## Zn2Ge2P3Sb (C2)
HSE06 hybrid DFT results
cell volume per atom: 22.0 Å³/atom

## tetragonal MgBeSn2P4 (I-4)
r2SCAN meta-GGA results
cell volume per atom: 22.3 Å³/atom

## tetragonal Y3Sc2AlN6 (P4/mmm)
r2SCAN meta-GGA results
cell volume per atom: 12.8 Å³/atom

## TaPt2 (Immm), at 12 GPa
MACE-MPA-0 (machine-learned potential) results
cell volume per atom: 15.6 Å³/atom
measured: TaPt2 (Cmcm) at ambient pressure: volume = 15.90 Å³/atom (diffraction)